ScAlN2 [P3m1] (-2.4% biaxial strain in the (0001) plane) was studied in PET-OMAD-S (machine-learned potential), where its volume equals 12.0 Å³/atom. Within BEEF-vdW, Au2MgF8 [C2/m] is found to have a volume of 15.4 Å³/atom. In the lab, Au2MgF8 (P21/c) shows a volume of 14.02 Å³/atom (diffraction). Within PBEsol, GaHf2Sb3 [P-4m2] (at a pressure of 1.5 GPa) is found to have a volume of 21.2 Å³/atom. Within TM, SrBi2ZrO6 [R3] (at 8 GPa) is found to have a volume of 14.4 Å³/atom. SiO2 [R32] was studied in r2SCAN, where its volume equals 16.0 Å³/atom. Experiment gives SiO2 (P3121) a volume of 12.58 Å³/atom (diffraction). zinc-blende ZnSe [F-43m] was studied in LDA, where its volume equals 21.8 Å³/atom. Experimentally, it has a volume of 22.55 Å³/atom (diffraction). Cu2O [Pn-3m] was studied in PBEsol, where its volume equals 12.5 Å³/atom. As measured, Cu2O (Pn-3m) has a volume of 12.96 Å³/atom (diffraction). Within r2SCAN, In2Bi2S5O [P1] (-1.5% isotropic strain within the (010) plane) is found to have a volume of 23.2 Å³/atom. Al2PtRu [P4/mmm] was studied in SG4, where its volume equals 13.5 Å³/atom. Within WC, zinc-blende AlAs [F-43m] is found to have a volume of 22.9 Å³/atom. In experiments on AlAs (F-43m), the volume is 22.67 Å³/atom (diffraction). AlIrNb6 [Pm-3] was studied in HSE06, where its volume equals 17.0 Å³/atom. Within r²SCAN+rVV10, 3R-WSe2 is found to have a volume of 20.7 Å³/atom. As measured, WSe2 (P63/mmc) has a volume of 20.26 Å³/atom (diffraction). Within PBEsol, AlScIn2N4 [Cm] is found to have a volume of 11.2 Å³/atom. Within r2SCAN, LaOBr [P4/nmm] (at 0.5 GPa) is found to have a volume of 21.5 Å³/atom. In experiments on LaOBr (P4/nmm) at ambient pressure, the volume is 21.07 Å³/atom (diffraction). VAlO4 [F-43m] was studied in PBEsol, where its volume equals 21.1 Å³/atom. Mo2IrRh [P4/mmm] (+0.8% biaxial strain in the (001) plane) was studied in r²SCAN-L, where its volume equals 15.0 Å³/atom. Within HSE06, Cu3TiS4 [I-42m] is found to have a volume of 18.8 Å³/atom. Within PET-MAD-S 1.6 (machine-learned potential), Al4Zn3La2Ag [P-4m2] is found to have a volume of 19.9 Å³/atom. Ag2CdGeSe2Te2 [C2] (+0.5% uniaxial strain along [010]) was studied in BLYP, where its volume equals 32.5 Å³/atom. Within PBEsol, HgAcO6I [P312] (+2% isotropic strain within the (10-10) plane) is found to have a volume of 15.8 Å³/atom. Within SevenNet-l3i5 (machine-learned potential), KLu2NbO6 [C2/m] is found to have a volume of 13.7 Å³/atom. ScPdP [F-43m] was studied in r2SCAN, where its volume equals 17.8 Å³/atom. Within r2SCAN, CV2 [P-3m1] (+2% axial strain in the [0001] direction) is found to have a volume of 10.9 Å³/atom. Experimentally, unstrained CV2 (Pbcn) has a volume of 10.99 Å³/atom (diffraction). Within r²SCAN+rVV10, Pb2SiGe3 [P3m1] is found to have a volume of 27.7 Å³/atom. Within HSE06, InZnY2 [Fm-3m] (+1.5% isotropic strain within the (110) plane) is found to have a volume of 25.4 Å³/atom. KAsO3 [R-3] was studied in PBEsol, where its volume equals 13.3 Å³/atom. In experiments on KAsO3 (P21/c), the volume is 17.39 Å³/atom (300 K, diffraction). Ni3In2Ge [P6/mmm] was studied in HSE06, where its volume equals 16.0 Å³/atom. Mo2ZnMgN4 [P-3m1] was studied in PET-OMat-S (machine-learned potential), where its volume equals 10.0 Å³/atom. AlTe [C2/m] was studied in SevenNet-l3i5 (machine-learned potential), where its volume equals 24.9 Å³/atom. β1-Cu3Al [Fm-3m] (+1% uniaxial strain along [001]) was studied in HSE06, where its volume equals 12.5 Å³/atom. Ca2BaP2 [P-3m1] (-1.5% axial strain in the [11-20] direction) was studied in PBEsol, where its volume equals 29.7 Å³/atom. Hg4CdSeTe4 [R3m] (+3% isotropic strain within the (11-20) plane) was studied in PBEsol, where its volume equals 34.3 Å³/atom.